Simulation summary

Task: estimate the r2SCAN+rVV10 result for CuSe (R-3m, no. 166).
Answer: formation energy -0.12 eV per atom
Measurements on CuSe (P63/mmc) find a formation enthalpy of -39.6 kJ/mol (at 298 K, by calorimetry).